Mg2OS [Pmmn], +1.6% biaxial strain in the (001) plane by PET-OMat-S (machine-learned potential) -> V/N 14 Å³/atom
Ba3La intermetallic [P-6m2] by vdW-DF3-opt1 -> V/N 49 Å³/atom
ordered NaMg0.5Cd0.5As [P-4m2] by PET-OMAD-S (machine-learned potential) -> V/N 23 Å³/atom
Heusler ScCo2Sn, under 10 GPa pressure by HSE06 (remark: doubtful) -> V/N 15 Å³/atom [experiment: ScCo2Sn (Fm-3m) at ambient pressure: volume 14.81 Å³/atom (diffraction)]
TaW2Nb2 [I4/mmm] by MACE-MPA-0 (machine-learned potential) -> V/N 17 Å³/atom
Pb2SnS2Te [P-3m1], ε_[0001] = +2.4%, uniaxial by HSE06 -> V/N 29 Å³/atom
niobium diboride (NbB2) [I41/amd] by vdW-DF3-opt2 -> V/N 9 Å³/atom
ordered Cu2ZrSe1.5S1.5 [Cm] by r2SCAN -> V/N 20 Å³/atom
gallium aluminum arsenide Ga2Al5As7 [R3m] by LDA -> V/N 22 Å³/atom
Sc4S3O4 [Amm2] by HSE06 -> V/N 14 Å³/atom
ordered Nb0.25Ta0.75 [Immm], under 8 GPa pressure by AM05 -> V/N 17 Å³/atom
4H-zinc(II) sulfide, ε_[11-20] = +1%, uniaxial by Stillinger-Weber (force field) -> V/N 20 Å³/atom [experiment: unstrained ZnS (4-layer polytype, P63mc): volume 19.81 Å³/atom (diffraction)]
Cd2ZnS2Te [I-4m2] by HSE06 -> V/N 26 Å³/atom
MnCo intermetallic [Pmma], ε_biax = -0.5% in the (001) plane by optB88-vdW -> V/N 10 Å³/atom
CoIr7 [Fm-3m] by TM -> V/N 14 Å³/atom
HfZrRuZn intermetallic [I4/mmm] by MS-PBEl -> V/N 18 Å³/atom